Formula	Space group	Case	Method	Result	experiment
InGa₂AlAs₄	No. 82	-	r2SCAN	lattice constant a 5.780 Å; lattice constant c 11.54 Å	-
MnGa₄	No. 166	Hg-on-Ga substitution, 1 out of 24	PBEsol	lattice constant a 7.782 Å; lattice constant c 4.864 Å; mean distance from the doped site to its 2 nearest neighbours 2.549 Å; change in volume per atom 1.270 %	-
Sr₂SnO₄	No. 64	Ga-on-Sn substitution, 1 out of 4	r2SCAN	lattice constant a 5.689 Å; lattice constant b 12.53 Å; lattice constant c 5.721 Å; mean distance from the doped site to its 6 nearest neighbours 1.988 Å; change in volume per atom -2.000 %	-
Zr5Sb3P	P63/mcm	-	r2SCAN	lattice constant a 8.521 Å; lattice constant c 6.011 Å	-
CaZn₇O₈	No. 156	Li-on-Zn substitution (site 1 of 3), 7.14% Li substitution	r2SCAN	lattice constant a 6.597 Å; lattice constant c 5.251 Å; mean distance from the doped site to its 4 nearest neighbours 2.032 Å; change in volume per atom -0.855 %	-
BeHg₃Te₄	No. 215	-	r2SCAN	lattice constant a 6.338 Å	-
NbOBr₃	No. 113	Se-on-Br substitution (1-fold site), 1 out of 24	HSE06+D3	lattice constant a 11.87 Å; lattice constant c 3.909 Å; mean distance from the doped site to its nearest neighbour 2.452 Å; change in volume per atom 0.026 %	-
BaHfS3	Cmmm	-	r2SCAN	lattice constant a 6.917 Å; lattice constant b 14.59 Å; lattice constant c 4.962 Å	-
Pt2PdGe4	R-3m	-	r2SCAN	lattice constant a 3.987 Å; lattice constant c 26.82 Å; density 10.62 g/cm³; mean distance to the nearest neighbour 2.558 Å; shortest distance between two atoms 2.487 Å	-
zircon LuVO₄	-	Cd-on-vanadium substitution, 1 out of 6	r2SCAN	lattice constant a 7.066 Å; lattice constant c 6.296 Å; mean distance from the doped site to its 4 nearest neighbours 2.016 Å; change in volume per atom 2.768 %	-
full-Heusler VCo₂Ga	-	Zn-on-Co substitution, 1 out of 16	PBEsol	lattice constant a 5.703 Å; mean distance from the doped site to its 8 nearest neighbours 2.519 Å; change in volume per atom 1.025 %	-
PdNi2Au3Sn6	P-3m1	-	r2SCAN	lattice constant a 4.138 Å; lattice constant c 16.29 Å; density 10.50 g/cm³; mean distance to the nearest neighbour 2.661 Å; shortest distance between two atoms 2.629 Å	-
rock-salt CdO	-	Br-on-O substitution, 1 out of 16	r2SCAN	lattice constant a 4.809 Å; mean distance from the doped site to its 6 nearest neighbours 2.634 Å; change in volume per atom 5.452 %	-
MoSi2-type Ti₂Pd	-	W-on-Pd substitution, 20% W substitution	r2SCAN	lattice constant a 3.118 Å; lattice constant c 9.825 Å; mean distance from the doped site to its 8 nearest neighbours 2.694 Å; change in volume per atom -0.074 %	-
Ta7NbN4	P3m1	-	r2SCAN	lattice constant a 3.085 Å; lattice constant c 19.50 Å	-
HfNb₃CN₂	No. 44	-	r2SCAN	lattice constant a 4.446 Å; lattice constant b 4.471 Å; lattice constant c 8.804 Å; density 9.435 g/cm³; mean distance to the nearest neighbour 2.161 Å; shortest distance between two atoms 2.129 Å	-
PuI₃	No. 63	-	rVV10	lattice constant a 4.265 Å; lattice constant b 14.09 Å; lattice constant c 10.04 Å; density 6.876 g/cm³; mean distance to the nearest neighbour 3.200 Å; mean spacing of the layers 7.047 Å	a = 4.33 Å (powder, Debye-Scherrer X-ray diffraction, on the paper's own axes), density 6.92 g/cm³ (orthorhombic, 293 K)
ZnInSn	No. 216	Ga-on-Zn substitution, 1 out of 8	r2SCAN	lattice constant a 6.638 Å; mean distance from the doped site to its 8 nearest neighbours 2.911 Å; change in volume per atom 1.088 %	-
La2C2N4O	C2/c	-	HSE06	lattice constant a 13.50 Å; lattice constant b 6.250 Å; lattice constant c 6.120 Å	a = 13.53, b = 6.25, c = 6.102 Å (single crystal, single-crystal X-ray diffraction, on the paper's own axes)
YSc₄In₃N₈	No. 10	P-on-N substitution (next to 4 In and 2 Sc), 1 out of 16	r2SCAN	lattice constant a 7.992 Å; lattice constant b 3.306 Å; lattice constant c 8.149 Å; mean distance from the doped site to its 6 nearest neighbours 2.497 Å; change in volume per atom 4.138 %	-
Ta2W3Mo3	Pmm2	Nb substituting for Mo (next to 4 Mo, 2 Ta and 2 W), 1 in 12	r2SCAN	lattice constant a 3.196 Å; lattice constant b 4.507 Å; lattice constant c 9.053 Å; mean distance from the doped site to its 8 nearest neighbours 2.764 Å; change in volume per atom 0.374 %	-
Na₅WNO₄	No. 36	-	r2SCAN	lattice constant a 9.800 Å; lattice constant b 5.759 Å; lattice constant c 10.56 Å	-
Ta₆MoC₇	No. 12	-	r2SCAN	lattice constant a 10.45 Å; lattice constant b 3.139 Å; lattice constant c 9.448 Å	-
RhZn2Ga	P4/mmm	-	r2SCAN	lattice constant a 3.747 Å; lattice constant c 3.911 Å	-